DFT results

Compound & Space group & Case & Method & S-wave velocity of the polycrystalline material [km s⁻¹] & θ$_D$ from the mean sound velocity [K] & experiment \\
\hline
orthorhombic Al$_4$As$_3$P & #25 & - & PBEsol & 3.475 & 409.0 & - \\
rhombohedral O$_6$Sr$_3$Te & #148 & - & PBEsol & 2.776 & 376.5 & - \\
orthorhombic MoTi & #65 & - & PBEsol & 2.567 & 346.6 & - \\
orthorhombic O$_4$SiTi & #65 & - & LDA+U & 5.721 & 911.3 & - \\
rhombohedral AlB$_4$N$_5$ & #160 & - & GFN1-xTB (tight binding) & 7.927 & 1368 & - \\
IrAl3 & Pm-3m & - & r2SCAN+rVV10 & 3.079 & 424.0 & - \\
orthorhombic As$_3$Ga$_4$P & #25 & - & PBE & 2.970 & 343.4 & - \\
Mg4SSe2Te & Amm2 & - & LDA & 2.147 & 242.5 & - \\
γ-AlTi & #123 & - & PBEsol & 4.240 & 557.1 & - \\
InN & F-43m & - & PBE+D3(BJ) & 2.751 & 365.8 & InN (P63mc): Debye temperature = 660 K (298 K) \\
monoclinic Cd$_2$HgMgTe$_4$ & #8 & - & PBE & 1.511 & 153.8 & - \\
orthorhombic AlO$_3$Y & #74 & - & LDA & 4.450 & 690.7 & AlO3Y (perovskite structure, Pnma): transverse speed of sound = 4.57 km/s (polycrystal) \\
orthorhombic GeSi$_3$ & #63 & - & PBEsol & 4.339 & 521.2 & - \\
Au & Fm-3m & - & PBE+D3 & 1.018 & 133.8 & transverse speed of sound = 1200 m/s (293 K, hard-drawn), Debye temperature = 165 K (fcc, 0 K, calorimetric) \\
wurtzite AsGa & - & - & PET-OMAD-S (machine-learned potential) & 2.636 & 308.1 & AsGa (F-43m): transverse speed of sound = 3.35 km/s (single crystal, 300 K, piezoelectrically active shear mode); AsGa (zincblende, F-43m): Debye temperature = 355 K \\
wurtzite AlAs & #186 & - & LDA & 3.311 & 389.4 & AlAs (sphalerite, F-43m): Debye temperature = 417 K \\
Na2NiO2 & I4/mmm & - & AM05 & 1.842 & 232.0 & - \\
cubic OZn & #216 & - & PBEsol+D3 & 1.790 & 266.9 & OZn (wurtzite, P63mc): Debye temperature = 416 K (calorimetric, low-temperature limit); OZn (zincite, P63mc): transverse speed of sound = 2.95 km/s \\
hexagonal N$_2$NbTa & #174 & - & PET-MAD-S 1.6 (machine-learned potential) & 4.307 & 639.3 & - \\
orthorhombic In$_2$SSe & #31 & - & PBE & 1.646 & 178.4 & - \\
layered hexagonal AlN & #194 & started as P63/mmc & PBEsol & 5.939 & 919.1 & AlN (P63mc): transverse speed of sound = 6.396 km/s (single crystal, average of measured single-crystal elastic constants); AlN (wurtzite, P63mc): Debye temperature = 962 K (for T < 300 K) \\
Ga3P2As & Imm2 & - & PBE+D3(BJ) & 3.333 & 397.4 & - \\
orthorhombic Cu$_3$NbS$_2$Te$_2$ & #35 & - & PBEsol & 2.177 & 254.5 & - \\
NiIr & Imma & - & MACE-MPA-0 (machine-learned potential) & 2.829 & 400.7 & - \\